DFT results

Na2ZnSnSeS3 [Cm, #8]
functional: GGA-PBEsol
remark: doubtful
⟨ε_∞⟩: 5.011
static refractive index n(0) averaged over directions: 2.239

AuIrSe2 [R-3m, #166]
functional: GGA-PBEsol
directional harmonic mean hole mass ⟨1/m_h*⟩⁻¹: 0.660 m_0
shear modulus (VRH average): 29.09 GPa
VRH-averaged elastic modulus E: 80.11 GPa
c11: 139.9 GPa
c12: 62.77 GPa

Li3PTe4 [I-43m, #217]
functional: r2SCAN meta-GGA
average DOS within approximately ±0.2 eV of the Fermi level: 0.109 states/eV per atom

ordered In0.4Ga0.6Sb [Imm2, #44]
functional: PET-OMat-S (machine-learned potential)
bulk modulus: 40 GPa

α-VIr, under uniaxial strain of -0.5% in the [100] direction
functional: SG4
mean atomic volume: 13 Å³ per atom
measured: unstrained VIr (Cmmm): volume = 13.67 Å³/atom (diffraction)

Ba3CdN2O [P4/mmm]
functional: r2SCAN meta-GGA
remark: without LO-TO splitting
maximum zone-center phonon frequency (no LO-TO splitting): 560 cm⁻¹

AlB6N4P3 [R3m, #160], +3% biaxial strain in (0001), no Poisson relaxation
functional: GGA-PBEsol
energy relative to the unstrained structure: 23.57 meV/atom
mean biaxial stress (tension positive): 13.44 GPa

CuInSiS4 [I-4, #82]
functional: revTPSS
theoretical minimum vertical band gap: 1.669 eV

ZrTiPt2Si2 [P-4m2], -1.5% biaxial strain in the (001) plane
functional: r2SCAN meta-GGA
strain component in the direction normal to (001): 1.712 %

YGaO2S [P4mm, #99]
functional: r2SCAN meta-GGA
remark: doubtful
directional harmonic mean hole mass ⟨1/m_h*⟩⁻¹: 0.764 m_0

Hf3Si2 [P4/mbm, #127]
functional: HSE06 hybrid DFT
mean atomic volume: 18 Å³ per atom

Ga4AlN4As [I-4m2], at 20 GPa
functional: r2SCAN meta-GGA
mean atomic volume: 12 Å³ per atom

ordered Pt4CuZn0.5Hg0.5 [I4/mmm, #139]
functional: DFT-LDA
remark: doubtful: it includes the strain energy of another functional's geometry
formation enthalpy: -0.1 eV atom⁻¹

TiRu2Pt2Al3 [P4mm, #99]
functional: HISS+SOC
mean atomic volume: 14 Å³ per atom

LaMn2Si2 [I4/mmm, #139]
functional: PBEsol+SOC
magnetization M: 0.7 μB/atom
measured: saturation moment per atom = 0.616 μB (ThCr2Si2 type, powder, 4.2 K, at 20 kOe, Faraday method)

ordered Ga0.5Al0.5N [P4/nmm, #129], biaxial ε_∥ = +1.6%, (001) plane
functional: sX-LDA
theoretical minimum vertical band gap: 2.874 eV

AlSiTe3 [P-31m, #162]
functional: r²SCAN+rVV10
mean atomic volume: 29 Å³ per atom

ZrS3 [P21/m, #11], under uniaxial strain of -2% in the [100] direction
functional: HSE06+D3
wavenumber of the lowest-lying optical phonon at the Brillouin zone centre (negative if imaginary): 75.54 cm⁻¹

Na2MgSnBr6 [R3, #146]
functional: GGA-PBEsol
mean atomic volume: 29 Å³ per atom

ordered Al0.25In0.375Ga0.375N [P3m1, #156]
functional: GGA-PBEsol
mean atomic volume: 13 Å³ per atom

ordered Ga0.5Al0.5As0.75Sb0.25 [Fmm2, #42]
functional: SCAN
remark: doubtful: it includes the strain energy of another functional's geometry
formation enthalpy: -0.4 eV atom⁻¹

Mn2FeAl [P4/mmm], on the lattice of Mn2FeGa
functional: AM05
average DOS within approximately ±0.2 eV of the Fermi level: 0.830 states/eV per atom
mean magnitude of the group velocity on the Fermi surface: 2.511 10⁵ m/s
spin polarisation in the vicinity of the Fermi level: 8.52 %
maximum local spin moment: 1.838 Bohr magnetons

Sc2Se [P4/nmm, #129]
functional: r2SCAN meta-GGA
average DOS within approximately ±0.2 eV of the Fermi level: 0.754 states/eV per atom

HfV2B6 [P6/mmm, #191]
functional: HSE06 hybrid DFT
bulk modulus: 286 GPa